DFT results

NiCoFe [Imm2]
functional: DFT (PBEsol)
net magnetic moment: 1.58 μB per atom
measured: Fe0.3333Co0.3333Ni0.3333 (alloy, Fm-3m): saturation moment per atom = 1.7 μB (5 K, SQUID magnetometry)

Ga3Co2Ir [P4/mmm], at 9 GPa
functional: r2SCAN meta-GGA
net magnetic moment: 0.18 μB per atom

Ni2CoFe [Pmm2], -2% equibiaxial strain in (001)
functional: DFT (PBEsol)
net magnetic moment: 1.39 μB per atom

CuMgO2 [Amm2]
functional: DFT-LDA
net magnetic moment: 0.04 μB per atom

BiInCo4 [P-6m2]
functional: SCAN
remark: doubtful: the run may have ended in a false, metastable or unconverged electronic or spin state
net magnetic moment: 0.86 μB per atom

Ni [Fm-3m]
functional: optB86b-vdW
net magnetic moment: 0.61 μB per atom
measured: saturation moment per atom = 0.616 μB (near 0 K)

gamma′-Fe4C
functional: LDA (VWN)
net magnetic moment: 1.58 μB per atom

Cd2Cu3Co3N2 [P-4m2], +0.8% equibiaxial strain in (001)
functional: DFT (PBE)
net magnetic moment: 0.22 μB per atom

Cu2Co3Ru [Pmmm]
functional: WC
net magnetic moment: 0.87 μB per atom

Mg4Co3Ni5 [P63/mmc]
functional: DFT (PBE)
net magnetic moment: 0.42 μB per atom

layered Li2MnO3 [C2/m], -3% biaxial strain in the (001) plane
functional: DFT-LDA
net magnetic moment: 0.00 μB per atom

VCr3Na3O8 [C2/m]
functional: PBE+U
net magnetic moment: 0.13 μB per atom

VCrO3 [R3c]
functional: PBE+U
net magnetic moment: 0.20 μB per atom

ordered ReSe0.75Te1.25 [P3m1]
functional: rev-vdW-DF2
net magnetic moment: 0.06 μB per atom

SnCo7O12 [R-3]
functional: PBE+U
net magnetic moment: 0.26 μB per atom

L10 FeNi, +1% equibiaxial strain in (001)
functional: DFT (PBE)
net magnetic moment: 1.65 μB per atom
measured: unstrained Fe0.5Ni0.5 (alloy, Fm-3m): saturation moment per atom = 1.65 μB (magnetisation)

Na2Mn3RuO8 [P63mc]
functional: PBE+U
net magnetic moment: 1.07 μB per atom

TaVSe4 [P-6m2], collinear AFM, moments changing sign from one (0001) plane to the next
functional: DFT (PBE)
net magnetic moment: 0.00 μB per atom

RbMnGaF6 [Imma]
functional: r2SCAN meta-GGA
net magnetic moment: 0.00 μB per atom

V6Sr4O13 [I-43m]
functional: r2SCAN meta-GGA
net magnetic moment: 0.52 μB per atom

TiNb3O8 [C2/m]
functional: DFT (PBE)
remark: doubtful
net magnetic moment: 0.06 μB per atom

GaIn4AuEu [Pnma]
functional: PBE+U
net magnetic moment: 1.02 μB per atom

NiCuSr4O6 [Cmcm]
functional: PBE+U
net magnetic moment: 0.00 μB per atom

FePtNi2 [P4mm]
functional: rSCAN
net magnetic moment: 1.19 μB per atom

MnNa2Cl4 [Pbam], +3% uniaxial deformation along [001], cell otherwise fixed
functional: DFT (PBE)
net magnetic moment: 0.71 μB per atom

TiHgSnTe4 [R3m]
functional: rVV10
net magnetic moment: 0.06 μB per atom

L21 SnCo2V
functional: DFT (PBEsol)
net magnetic moment: 0.74 μB per atom
measured: saturation moment per atom = 0.302 μB (L2_1 Heusler)

L10 NiCo [P4/mmm]
functional: WC
net magnetic moment: 1.20 μB per atom
measured: Co0.5Ni0.5 (alloy, fcc, Fm-3m): saturation moment per atom = 1.173 μB (298 K)

Ni2FeAs2O8 [Cmce]
functional: r2SCAN meta-GGA
net magnetic moment: 0.00 μB per atom

LiCoPO4 [Pnma], +3% uniaxial strain along [010]
functional: DFT-LDA
net magnetic moment: 0.43 μB per atom
measured: unstrained LiCoPO4 (olivine, orthorhombic, Pnma): saturation moment per atom = 0.5143 μB (along b, pulsed-field magnetization)

ordered MnS0.5Te0.5 [R3m], shear strain of +2.25% between the [0001] and [11-20] directions
functional: DFT (PBE)
net magnetic moment: 2.42 μB per atom

CrBr2 (chromium(II) bromide) [P42/mnm]
functional: DFT (PBE)
net magnetic moment: 1.33 μB per atom